Q: What does TASK give for BaMnZnF6 in P312?
A: The calculated widest gap near the Fermi level is 5.104 eV and the calculated gap between filled and empty levels is 5.104 eV.

Q: What does HSE06 hybrid DFT give for H at the O position (HO) in rutile-type O2Si (6.25% H doping)?
A: The calculated widest gap near the Fermi level is 4.841 eV, the calculated gap between filled and empty levels is 1.607 eV, the net spin moment of the cell is 1 μB and the largest spin moment on one atom is 0.207 μB.
Experimentally, undoped O2Si (P42/mnm) has an optical gap of 8.75 eV (single crystal, 290 K, optical absorption threshold).

Q: What does HSE06+D3(BJ) give for Br at the Se position (BrSe) in ClSbSe in P63mc, hexagonal (site fraction 1/18)?
A: The calculated widest gap near the Fermi level is 1.373 eV and the calculated gap between filled and empty levels is 0.000 eV.

Q: What does HSE06 hybrid DFT give for GeLa2NiO6 in C2/m, monoclinic (remark: not the ground state)?
A: The calculated widest gap near the Fermi level is 4.374 eV, the calculated gap between filled and empty levels is 4.374 eV and the largest spin moment on one atom is 1.739 μB.

Q: What does HSE06 hybrid DFT give for a neutral vacant O site (VO) (site 7 of 8) in Al2NbO8Ta in Cm, monoclinic (supercell size: 36 atoms)?
A: The calculated widest gap near the Fermi level is 3.385 eV and the calculated gap between filled and empty levels is 1.819 eV.

Task: estimate the r2SCAN+D3(BJ) result for Hf2Se8SnZr in P3m1, trigonal.
Answer: calculated widest gap near the Fermi level 0.672 eV and calculated gap between filled and empty levels 0.672 eV

Q: What does v2-sregTM give for P at the N position (PN) in antiferroelectric CKN (site fraction 1/8)?
A: The calculated widest gap near the Fermi level is 3.364 eV and the calculated gap between filled and empty levels is 3.364 eV.

Task: estimate the DFT (PBEsol) result for Pb substituting for Si in chalcopyrite ZnSiP2 in I-42d (10% Pb).
Answer: calculated widest gap near the Fermi level 1.173 eV and calculated gap between filled and empty levels 1.173 eV
When undoped ZnSiP2 (chalcopyrite, I-42d) is measured, the band gap is 2.1 eV.

Task: estimate the DD-PBE0 result for a neutral S vacancy (next to 3 Mo) in WMo3S4Te4 in Pmm2 (24-atom cell).
Answer: calculated widest gap near the Fermi level 0.337 eV and calculated gap between filled and empty levels 0.337 eV

Task: estimate the DD-r2SCANH result for a neutral Rb vacancy in RbK2Bi in Fm-3m (32-atom cell).
Answer: calculated widest gap near the Fermi level 0.730 eV, net spin moment of the cell 1 μB and largest spin moment on one atom 0.085 μB

Task: estimate the DFT (PBEsol) result for Sr at the Cs position (SrCs) in BrCs2HfI5 in I4mm, tetragonal (site fraction 1/8).
Answer: calculated widest gap near the Fermi level 2.101 eV and calculated gap between filled and empty levels 0.000 eV

Task: estimate the HSE06 hybrid DFT result for Y at the Ba position (YBa) in BaCu3O4 in Cmmm, orthorhombic (site fraction 1/4) (remark: doubtful: the moment doesn't fit the electron count, so bands are partly filled on this k-mesh).
Answer: calculated widest gap near the Fermi level 2.232 eV, calculated gap between filled and empty levels 0.000 eV, net spin moment of the cell 4.75 μB and largest spin moment on one atom 0.646 μB